Computed values

| Formula | Symmetry | System | measured | Theory | Remark | Result |
|---|---|---|---|---|---|---|
| ZrCl3 | P63/mcm | - | ZrCl3 (C2/m): volume = 40.84 Å³/atom (diffraction) | BLYP | it relaxed far from the starting structure | volume per atom 83.9 A^3/atom |
| Ca(PF<sub>6</sub>)F | P-1 | 300 K | - | r2SCAN | - | percent of heat-carrying phonon scattering due to four-phonon processes 16; percentage of lattice thermal conductivity from wave-like tunnelling 16 |
| Al<sub>0.9</sub>Zr<sub>0.1</sub>O<sub>1.33</sub>N<sub>0.15</sub>/SiGe insulator-semiconductor interface | - | - | - | r2SCAN | a learned potential made the glass; this method failed its lab check | insulator mass density ρ 3.361 g/cm³; high-frequency dielectric constant of the insulator 3.126 |
| CaGe<sub>4</sub>O<sub>9</sub> | C2 | - | - | r2SCAN | - | root-mean-square displacement of Ca along one axis at 298 K 0.096 Å; root-mean-square displacement of Ge along one axis at 298 K 0.066 Å; root-mean-square displacement of O along one axis at 298 K 0.086 Å |